Simulation summary

F4LiTi (space group Cmmm) / r2SCAN+U / first-neighbor distance r(Ti–F): 1.89 Å / first-neighbor distance r(Li–F): 1.99 Å
Rh4Sc2YZn (space group R-3m) / r2SCAN meta-GGA / EFG tensor eigenvalue V_zz for Y: 1.35 ×10²¹ V/m² / (V_xx − V_yy)/V_zz at the Y site: 0.00 / EFG tensor eigenvalue V_zz for Sc: 0.87 ×10²¹ V/m² / (V_xx − V_yy)/V_zz at the Sc site: 0.00 / Sc NQCC (absolute value): 4.61 MHz / highest nuclear quadrupole resonance frequency of scandium: 0.988 MHz
Zr5C3As2 (space group R-3m) / r2SCAN meta-GGA / DOS at the Fermi level: 0.39 per eV per atom
Ca2Pt3AgGa4 (space group P-4m2) / r2SCAN meta-GGA / B_0: 101 GPa
GaLa6Mg5 (space group Cmmm) / r2SCAN meta-GGA / mean Bader basin volume V_Bader of La: 31.2 Å^3 / mean Bader basin volume V_Bader of Mg: 28.9 Å^3 / mean Bader basin volume V_Bader of Ga: 35.1 Å^3
Cl6MnNa2Sn (space group R3) / r2SCAN+U+rVV10 / atomic volume: 24.9 Å³/atom
CsDyZnSe3 (space group Cmcm) / r2SCAN+rVV10 / C11: 72.3 GPa / C12: 16.5 GPa / C13: 11.9 GPa / C22: 38.8 GPa / C23: 12.2 GPa / C33: 89.2 GPa
GaNi2Pt6 (space group C2/m) / r2SCAN meta-GGA / C46: 11.1 GPa
Cl2I4Rb2Th (space group C2/m) / r2SCAN with spin–orbit coupling / spin-splitting energy ΔE (VB): 0.00 meV / valence-band spin-splitting coefficient α: 0.00 eV Å / spin splitting Δ_CB: 0.00 meV / spin-splitting coefficient α_CB: 0.00 eV Å
IrO4Pt (space group I4_1md) / r2SCAN meta-GGA / 5d-projected electron count per Pt site in the occupied bands: 7.6 / DOS-weighted average of E − E_VBM over occupied Pt 5d states: -4.91 eV / 5d-projected electron count per Ir site in the occupied bands: 6.7 / DOS-weighted average of E − E_VBM over occupied Ir 5d states: -3.86 eV / 2p-projected electron count per O site in the occupied bands: 4.9 / DOS-weighted average of E − E_VBM over occupied O 2p states: -5.39 eV
Ti2CoNi (space group P4/mmm) / r2SCAN meta-GGA / plasma frequency ω_p: 4.23 eV / rms electron group velocity at E_F: 3.25 ×10⁵ m/s / electrical resistivity times electron MFP: 9.48 ×10⁻¹⁶ Ω m² / minimum plasma frequency: 2.45 eV / ħω_p (max): 4.89 eV / ρ_0λ along the best axis: 7.14 ×10⁻¹⁶ Ω m²
CaCl6Li2Pb (space group R3) / r2SCAN meta-GGA / enthalpy of formation: -2.04 eV per atom
Ag3Cl4Cu (space group I-42m) / r2SCAN+rVV10 / hull distance: 64 meV/atom / cohesive energy per atom: 2.96 eV per atom / density ρ: 5.30 g/cm^3
K2CuMnCl5 (space group Cmc21) / r2SCAN+U+rVV10 / magnetic moment: 0.00 μB/atom
thiogallate-type Al2CdSe4 / GW (G₀W₀@r2SCAN) / calculated direct band gap: 3.71 eV / quasi-particle pole strength at the valence band top: 0.78 / Z_CBM: 0.81 / calculated E_g (with SOC): 3.58 eV / calculated spin-orbit-corrected direct band-gap energy: 3.58 eV [experiment: band gap 3.08 eV (13 K, optical energy gap)]
KO4TlU (space group I4mm) / r2SCAN meta-GGA / in-plane electron effective mass m*_ab: 39 m_e